DFT results

1. CuWO3 (No. 221): MACE-MPA-0 (machine-learned potential) K_0 200 GPa
2. Li4WO4 (No. 139): MACE-MPA-0 (machine-learned potential) K_0 93 GPa
3. SiGe (R-3m): DFT-LDA K_0 81 GPa
4. ZrGeO4 (No. 65): MACE-MPA-0 (machine-learned potential) K_0 196 GPa; vs observed: ZrGeO4 (I41/a): bulk modulus 238 GPa (high-pressure angle-dispersive powder X-ray diffraction)